First-principles data

orthorhombic Au$_5$Nb (Cmmm, #65), -1% biaxial strain in the (001) plane; DFT-HSE06; atomic volume: 18 Å³ per atom
orthorhombic Y$_2$SiO$_5$ (Pnma, #62); DFT-HSE06; computed minimum vertical band gap: 6.192 eV; median optical excitation energy: 11.73 eV; vs experiment: Y2SiO5 (C2/c): optical gap 6.69 eV (8 K)
monoclinic C$_4$H$_8$N$_2$O$_3$ (P2$_1$, #4), at 1 GPa; rVV10; direction-averaged hole mass m$_h$ (harmonic mean): 2.485 m0
monoclinic C$_5$H$_5$NO$_3$S (P2$_1$/c, #14), at 6 GPa; HSE06+D3; atomic volume: 8 Å³ per atom; vs experiment: C5H5NO3S (P21/c) at ambient pressure: volume 10.26 Å³/atom (298 K, diffraction)
hexagonal Pd$_2$BaSi (P6$_3$/mmc, #194); TM; N(E) within ~0.2 eV of E$_F$: 0.639 states/eV per atom
orthorhombic PdMoSi (Pnma, #62); DFT (LDA) (remark: doubtful: it includes the strain energy of another functional's geometry); E$_{form}$: -0.4 eV per atom
In2Ga2STe5 (Cm), +3% biaxial strain in the (100) plane; PET-OMAD-S (machine-learned potential); strain energy per atom: 9.674 meV per atom; average in-plane stress (tensile positive): 1.550 GPa
Al3B5N5As3 (P3m1), on the lattice of Al3B5N5P3; r2SCAN+rVV10; average nearest-neighbour interatomic distance: 1.880 Å